## TiWN₂ in P-6
MS2 results
electronic DOS in a window of about ±0.4 eV centered on the Fermi energy: 0.152 states/eV per atom

## Lu₂O₃ in P-3m1
PET-OMat-S (machine-learned potential) results
remark: without LO-TO splitting
ω_max(Γ): 526 cm⁻¹
measured: Lu2O3 (Ia-3): highest zone-centre phonon = 612 cm⁻¹ (Raman)

## Nb₄SSe₇ in Pm
DFT (PBE) results
remark: doubtful
electronic DOS in a window of about ±0.4 eV centered on the Fermi energy: 0.691 states/eV per atom

## GeSi₇C₈ in P3m1
DFT (PBE) results
harmonic average of the effective mass of holes over crystal directions: 0.622 m0

## ferberite (FeWO₄)
DFT (PBEsol) results
electronic DOS in a window of about ±0.4 eV centered on the Fermi energy: 0.467 states/eV per atom
spin polarization around the Fermi energy: -99.59 %
largest local magnetic moment (spin contribution): 3.542 Bohr magnetons
measured: ordered moment = 4.75 μB (for Fe, at 30 K, by neutron diffraction, on a powder)

## BaSrHfTiO6 in F-43m
HSE06 hybrid DFT results
calculated min. direct gap: 4.005 eV

## RuCo2NiSi8 in R3m
DFT (PBE) results
calculated E_gap: 0.00 eV

## NiTa₂P₃F₃ in Cm
DFT-LDA results
remark: doubtful: it includes the strain energy of another functional's geometry
ΔHf: -1.27 eV atom⁻¹

## V₂O₃ in R-3m, +0.8% equibiaxial strain in (0001)
DFT (PBE) results
calculated E_gap: 0.00 eV
measured: unstrained V2O3 (monoclinic, antiferromagnetic insulator, C2/c): band gap = 0.75 eV (single crystal, optical conductivity)

## CoRhS2Br2, sheet, on the lattice of CoCrS2Br2
DFT (PBE) results
electronic DOS in a window of about ±0.2 eV centered on the Fermi energy: 0.228 states/eV per atom

## B4 MgO, fixed ZnO cell
DFT (PBEsol) results
K0: 124 GPa
measured: unstrained MgO (phase not stated): bulk modulus = 164.6 GPa (single crystal, 73 K, from single-crystal elastic constants)

## GeZr₂TiO₈ in P-4m2
DFT (PBE) results
ΔHf: -2.70 eV atom⁻¹

## HfO₂ in P4₂/nmc
PET-MAD-S 1.6+D3(BJ) (machine-learned potential) results
remark: without LO-TO splitting
ω_max(Γ): 690 cm⁻¹
measured: HfO2 (monoclinic, P21/c): highest zone-centre phonon = 774 cm⁻¹ (highest Raman-active mode, Raman spectroscopy)

## Sc₃La in Fm-3m
vdW-DF-cx results
atomic volume: 26.3 Å³ per atom

## BaCaTi2O6 in P4mm
rigid-ion Morse (force field) results
remark: doubtful: it relaxed to a cell whose proportions differ from the given one's by over 8%
atomic volume: 12.1 Å³ per atom

## HfCrN₂ in P-3m1
PET-OMat-S (machine-learned potential) results
Hill-averaged shear modulus GH: 122.8 GPa
modulus of elasticity (Hill average): 311.3 GPa
c11: 371.1 GPa
c12: 94.80 GPa
c13: 159.4 GPa
c33: 474.1 GPa

## Sc₂VN₃ in P-3m1, uniaxial [11-20] strain of +3.6%, laterally clamped
DFT-LDA results
calculated E_gap: 0.00 eV

## MnCuPtGa in F-43m
PET-OMat-S (machine-learned potential) results
wavenumber of the lowest-lying optical phonon at the Brillouin zone centre (negative if imaginary): 103.1 cm⁻¹

## YSc₂In₂N₅ in R3m
SevenNet-l3i5+D3(BJ) (machine-learned potential) results
ΔHf: -1.15 eV atom⁻¹

## Ca₃Ag₃PAs₂ in P-6, -1.2% equibiaxial strain in (0001)
DFT (PBEsol) results
lattice constant a: 6.952 Å
cell parameter along the c axis: 4.256 Å
density ρ: 5.822 g/cc
mean nearest-neighbor separation: 2.730 Å
minimum first-shell distance around Ca: 2.905 Å
longest Ca bond length in the first coordination shell: 3.646 Å

## rock-salt CaS, (001) plane strained biaxially by +1.5%, remaining dimensions unchanged
DFT (PBE) results
remark: without LO-TO splitting
ω_max(Γ): 218 cm⁻¹
measured: unstrained CaS (Fm-3m): highest zone-centre phonon = 229 cm⁻¹ (single crystal, infrared reflection)

## Ba₂SbTaO₆ in Fm-3m
DFT-LDA results
atomic volume: 14.9 Å³ per atom

## Ge₂ZrSiO₆ in P4/mmm
SevenNet-l3i5 (machine-learned potential) results
remark: without LO-TO splitting
ω_max(Γ): 892 cm⁻¹

## PdCu5Sn2 in Pm, +1% uniaxial strain along [100]
r2SCAN meta-GGA results
electronic DOS in a window of about ±0.2 eV centered on the Fermi energy: 0.287 states/eV per atom
energy relative to the unstrained structure: 0.509 meV/atom
stress along the uniaxial loading direction (positive for tension): 0.993 GPa